Computed values

YLu2F3Br6 in C2/m, -0.5% uniaxial strain along [001] by PET-OMAD-S+D3(BJ) (machine-learned potential) -> average volume per atom 26 Å³ per atom
As2SSe2 in R-3m, +3% biaxial strain in the (0001) plane by r2SCAN+D3(BJ) -> average volume per atom 23 Å³ per atom
Cu1 Mg3 Ni2 in Cmmm, #65 by r2SCAN+rVV10 -> average volume per atom 14 Å³ per atom
B1 Ni1 in Cmcm, #63 by DFT-r2SCAN -> average volume per atom 8 Å³ per atom [observed: volume = 8.02 Å³/atom (diffraction)]
ferruccite (NaBF4) in Cmcm, at 1.5 GPa by DFT-HSE06 -> average volume per atom 12 Å³ per atom [observed: NaBF4 (Cmcm) at ambient pressure: volume = 12.11 Å³/atom (diffraction)]
Cu2 F5 O1 P1 in Imm2, #44 by DFT-r2SCAN (remark: doubtful: it relaxed to a cell whose proportions differ from the given one's by over 8%) -> average volume per atom 14 Å³ per atom
Cl4 Li2 Zn1 in P-42m, #111 by vdW-DF-cx -> average volume per atom 23 Å³ per atom [observed: Cl4 Li2 Zn1 (Fd-3m): volume = 19.77 Å³/atom (diffraction)]
As1 Ca2 Li1 O1 in P4/mmm, #123 by DFT-HSE06 -> average volume per atom 18 Å³ per atom
Al6 N1 P5 in P3m1, #156 by DFT-r2SCAN -> average volume per atom 19 Å³ per atom
Al3 Cu2 Pd1 in P4/mmm, #123 by DFT-PBEsol -> average volume per atom 13 Å³ per atom
O4 Sn1 W1 in P213, #198 by DFT-PBEsol -> average volume per atom 16 Å³ per atom [observed: O4 Sn1 W1 (Pnna): volume = 13.65 Å³/atom (diffraction)]
Ca2 I1 N1 in P63/mmc, #194, +3% equibiaxial strain in (10-10) by mBEEF -> average volume per atom 25 Å³ per atom